Simulation summary

At the TPSS level, Ru5Co (P-6m2) (on the lattice of Ru5Ir) shows a density of states within about 0.2 eV of the Fermi energy of 0.940 states/eV per atom, a near-EF spin polarization of -5.23 % and a largest local magnetic moment (spin contribution) of 1.380 μ_B. At the EAM (force field) level, orthorhombic Pt3Pd5 (Cmm2, No. 35) (remark: without LO-TO splitting) shows a maximum zone-center phonon frequency (no LO-TO splitting) of 218 cm^-1. At the DFT-PBE level, rhombohedral AgYO2 (R-3m, No. 166) (constrained to the KYO2 lattice) (remark: without LO-TO splitting) shows a maximum zone-center phonon frequency (no LO-TO splitting) of 423 cm^-1. At the PET-OMat-S (machine-learned potential) level, rhombohedral La2WSe6 (R-3, No. 148) (at p = 1.5 GPa) shows a cell volume per atom of 24.9 Å³/atom. According to revTPSS, a freestanding sheet of GeSb2Te4 (remark: doubtful) has an ionisation energy of 5.01 eV. At the LAK level, rhombohedral HfZrO4 (R-3m, No. 166) shows a mh* (harmonic average over directions) of 0.725 m_e. According to DFT-PBEsol, orthorhombic K4Ag2AsBi (Amm2, No. 38) (+3% equibiaxial strain in (001), other strain components zero) (remark: doubtful) has an ε∞ (isotropic average) of 7.706 and a mean long-wavelength refractive index of 2.776. As measured, AlAs (F-43m) has a band gap of 2.16 eV (298 K). According to DFT-PBE, wurtzite AlAs has a computed VBM–CBM gap of 1.68 eV. At the SCAN level, InB2N3 (C2/m) (remark: doubtful: it includes the strain energy of another functional's geometry) shows an E_f of -0.50 eV/atom. According to DFT-PBE, triclinic Al5InWO12 (P1, No. 1) (biaxial ε∥ = -0.5%, (001) plane) has a longest Al–neighbour distance in the first coordination sphere of 2.152 Å and an out-of-plane strain normal to (001) of 0.682 %. According to optB88-vdW, monoclinic Cd6SSe5 (Cm, No. 8) has a computed minimum vertical band gap of 0.536 eV. According to PET-OMat-S (machine-learned potential), tetragonal KMgSb (P4/nmm, No. 129) (constrained to the KMgBi lattice) has a min. optical phonon freq. at Γ (imag. as negative) of 72.26 cm^-1. According to PW91, trigonal Zn8S7Te (P3m1, No. 156) (+2.4% strain along the [11-20] axis, no transverse cell relaxation) has a computed VBM–CBM gap of 0.28 eV. At the DFT-PBE level, cubic KH (Fm-3m, No. 225) shows a static k value of 8.3. At the DFT-PBE level, orthorhombic Nb2TiMoO8 (Pmmm, No. 47) (remark: doubtful: it includes the strain energy of another functional's geometry) shows an E_f of -2.62 eV/atom. At the DFT-PBEsol level, trigonal Mg2CdZnO4 (P3m1, No. 156) (applied [1-100]–[0001] shear of +4.5%) shows a mean nearest-neighbour (NN) spacing of 1.992 Å, a d_min(Mg–first shell) of 1.963 Å and a longest Mg–neighbour distance in the first coordination sphere of 2.001 Å. According to LDA+U, trigonal Ba2PbTi3O9 (P-3m1, No. 164) has a computed VBM–CBM gap of 2.25 eV. In the lab, Ag (Fm-3m) shows a bulk modulus of 103.6 GPa (single crystal, from (C11+2C12)/3, ultrasonic). According to MACE-MPA-0 (machine-learned potential), 3C-Ag has a compression modulus of 82 GPa. According to rev-vdW-DF2, monoclinic SnGe3S2Se2 (Pm, No. 6) (biaxial ε∥ = +1.6%, (001) plane) has an elastic strain energy of 2.974 meV/atom and an average in-plane normal stress (+ tensile, − compressive) of 1.285 GPa. At the DFT-PBEsol level, rhombohedral Be2Zn3S4Se (R3m, No. 160) (uniaxial strain ∥ [11-20]: +2.4%) shows a c-axis lattice parameter of 45.19 Å, a density of 3.897 g/cc, a mean nearest-neighbour (NN) spacing of 2.197 Å, a d_min(Be–first shell) of 2.081 Å, a longest Be–neighbour distance in the first coordination sphere of 2.271 Å and an average strain perpendicular to the loading direction of -0.644 %. According to DFT-PBEsol, trigonal CuIr3Ni2 (P3m1, No. 156) has a density of 16.46 g/cc, a mean nearest-neighbour (NN) spacing of 2.548 Å, a cell length a of 2.658 Å, a c-axis lattice parameter of 12.49 Å and a mean bond length between the Cu site and its 12 nearest neighbours of 2.651 Å. At the DFT (LDA) level, monoclinic In4Ga2P3As3 (Cm, No. 8) (biaxial ε∥ = -1.5%, (001) plane) shows an elastic strain energy of 4.986 meV/atom and an average in-plane normal stress (+ tensile, − compressive) of -2.164 GPa. According to DFT (LDA), tetragonal Rb2KNbO8 (I-42m, No. 121) has a computed VBM–CBM gap of 2.77 eV. At the DFT (LDA) level, trigonal MoSSe (P3m1, No. 156) (remark: doubtful: it includes the strain energy of another functional's geometry) shows an energy relative to the P-6m2 ordering of -2.633 meV/atom. At the rVV10 level, 1T-VS2 (constrained to the CrS2 lattice) (remark: doubtful) shows a density of states within about 0.2 eV of the Fermi energy of 0.485 states/eV per atom and a near-EF spin polarization of 62.98 %. Experiment gives In0.5Ga0.5N (alloy, wurtzite, P63mc) a band gap of 1.75 eV (film, 295 K, optical absorption). According to GW (G₀W₀@PBE), trigonal InGaN2 (P3m1, No. 156) (constrained to the InAlN2 lattice) has a computed VBM–CBM gap of 1.05 eV. At the DFT-PBE level, rhombohedral Dy2Cr3Fe14P3 (R-3m, No. 166) shows a cell volume per atom of 13.9 Å³/atom. In the lab, unstrained K2SiF6 (hieratite, Fm-3m) shows a refractive index of 1.34 (at 589 nm). At the DFT (LDA) level, cubic K2SiF6 (Fm-3m, No. 225) (+1% equibiaxial strain in (111), other strain components zero) shows a min. optical phonon freq. at Γ (imag. as negative) of 69.27 cm^-1, an ε∞ (isotropic average) of 2.004, a mean long-wavelength refractive index of 1.416 and an optical anisotropy Δn (ne − no) of 0.000. At the DFT (LDA) level, a freestanding sheet of TaNbS2Se2 shows a density of states within about 0.2 eV of the Fermi energy of 0.529 states/eV per atom. According to DFT-PBE, rhombohedral TaNbFe4In2 (R-3m, No. 166) (biaxial ε∥ = +2.4%, (0001) plane) has a cell volume per atom of 14.8 Å³/atom. According to DFT-PBEsol, orthorhombic PbSi3CGe3 (Pmm2, No. 25) (+2% equibiaxial strain in (100), other strain components zero) has a density of states within about 0.2 eV of the Fermi energy of 0.207 states/eV per atom, an elastic strain energy of 9.019 meV/atom and an average in-plane normal stress (+ tensile, − compressive) of 3.578 GPa. At the DFT-HSE06 level, TaNb2VO10 (Pm) shows a computed VBM–CBM gap of 2.99 eV.